1T-TiSe2 | PBE+D3(BJ) (remark: without LO-TO splitting) | highest-frequency Γ mode without LO–TO splitting: 313 cm-1
monoclinic LiAg7O4 (lithium silver oxide) (space group C2/m) | DFT-PBEsol (remark: without LO-TO splitting) | highest-frequency Γ mode without LO–TO splitting: 811 cm-1
orthorhombic Cd1 F1 H3 Hg1 (space group Amm2) | PBE+D3(BJ) (remark: without LO-TO splitting) | highest-frequency Γ mode without LO–TO splitting: 1889 cm-1
tetragonal Al3 As1 P2 (space group I-4m2) | rev-vdW-DF2 (remark: without LO-TO splitting) | highest-frequency Γ mode without LO–TO splitting: 432 cm-1
Zn2STe (space group P-4m2), -2% biaxial strain in the (001) plane | DFT-PBE (remark: without LO-TO splitting) | highest-frequency Γ mode without LO–TO splitting: 260 cm-1
zinc-blende ZnSe (space group F-43m) | PET-MAD-S 1.6 (machine-learned potential) (remark: without LO-TO splitting) | highest-frequency Γ mode without LO–TO splitting: 208 cm-1 [measured: highest zone-centre phonon = 205 cm⁻¹ (zinc blende, powder, 300 K, Raman scattering)]
MnS (space group Fm-3m) | DFT (LDA) (remark: not the ground state; without LO-TO splitting) | highest-frequency Γ mode without LO–TO splitting: 280 cm-1 [measured: highest zone-centre phonon = 185 cm⁻¹ (rock salt, infrared reflectance)]
orthorhombic LiC (lithium carbide) (space group Immm), under biaxial strain of -1% in the (001) plane | MACE-MPA-0 (machine-learned potential) (remark: without LO-TO splitting) | highest-frequency Γ mode without LO–TO splitting: 1766 cm-1 [measured: unstrained LiC (Immm): highest zone-centre phonon = 1872 cm⁻¹ (powder, Raman at room temperature)]
hexagonal LuSi2 (lutetium silicide) (space group P6/mmm), under biaxial strain of +1.5% in the (0001) plane | MACE-MPA-0 (machine-learned potential) (remark: without LO-TO splitting) | highest-frequency Γ mode without LO–TO splitting: 396 cm-1
anatase TiO2 (space group I41/amd), [001] axis strained uniaxially by -0.75% | rev-vdW-DF2 (remark: without LO-TO splitting) | highest-frequency Γ mode without LO–TO splitting: 629 cm-1 [measured: unstrained TiO2 (anatase, I41/amd): highest zone-centre phonon = 639 cm⁻¹ (powder, Raman)]
hexagonal PtAl intermetallic (space group P-6m2) | DFT-PBE (remark: without LO-TO splitting) | highest-frequency Γ mode without LO–TO splitting: 311 cm-1
Cd3HgSTe3 (space group P3m1) | PET-OMat-S (machine-learned potential) (remark: without LO-TO splitting) | highest-frequency Γ mode without LO–TO splitting: 249 cm-1
cubic YAl2 intermetallic (space group Fd-3m), P = 0.5 GPa | MACE-MPA-0 (machine-learned potential) (remark: without LO-TO splitting) | highest-frequency Γ mode without LO–TO splitting: 324 cm-1
Ga4P3As (space group P-4m2), -0.8% biaxial strain in the (001) plane | DFT (LDA) (remark: without LO-TO splitting) | highest-frequency Γ mode without LO–TO splitting: 384 cm-1
ScNbB4 (space group P6/mmm) | WC (remark: without LO-TO splitting) | highest-frequency Γ mode without LO–TO splitting: 847 cm-1
SiO2 (space group P6222), -1.5% biaxial strain in the (10-10) plane | DFT-PBEsol (remark: without LO-TO splitting) | highest-frequency Γ mode without LO–TO splitting: 1201 cm-1 [measured: unstrained SiO2 (P42/mnm): highest zone-centre phonon = 966.2 cm⁻¹ (Raman)]
monoclinic ordered Sn0.5Ge0.25Si0.25 (space group P21/m) | DFT (r2SCAN) (remark: without LO-TO splitting) | highest-frequency Γ mode without LO–TO splitting: 371 cm-1
tetragonal ordered Si0.25Ge0.75 (space group P-4m2), under biaxial strain of +1.2% in the (001) plane | DFT-PBEsol (remark: without LO-TO splitting) | highest-frequency Γ mode without LO–TO splitting: 388 cm-1
trigonal CoPtNi intermetallic (space group P3m1) | MACE-MPA-0 (machine-learned potential) (remark: without LO-TO splitting) | highest-frequency Γ mode without LO–TO splitting: 248 cm-1
orthorhombic TiMo3Ru4 intermetallic (space group Cmmm) | PET-OMat-S (machine-learned potential) (remark: without LO-TO splitting) | highest-frequency Γ mode without LO–TO splitting: 278 cm-1
trigonal PbSi11 (lead silicide) (space group P3m1) | DFT-PBEsol (remark: without LO-TO splitting) | highest-frequency Γ mode without LO–TO splitting: 488 cm-1
trigonal Ru3Co6Ni5 intermetallic (space group P3m1) | SevenNet-0 (machine-learned potential) (remark: without LO-TO splitting) | highest-frequency Γ mode without LO–TO splitting: 316 cm-1
trigonal Cd6 S5 Se1 (space group P3m1) | Stillinger-Weber (force field) (remark: without LO-TO splitting) | highest-frequency Γ mode without LO–TO splitting: 379 cm-1
ScFeO3 (space group R3c) | PET-OMat-S (machine-learned potential) (remark: without LO-TO splitting) | highest-frequency Γ mode without LO–TO splitting: 623 cm-1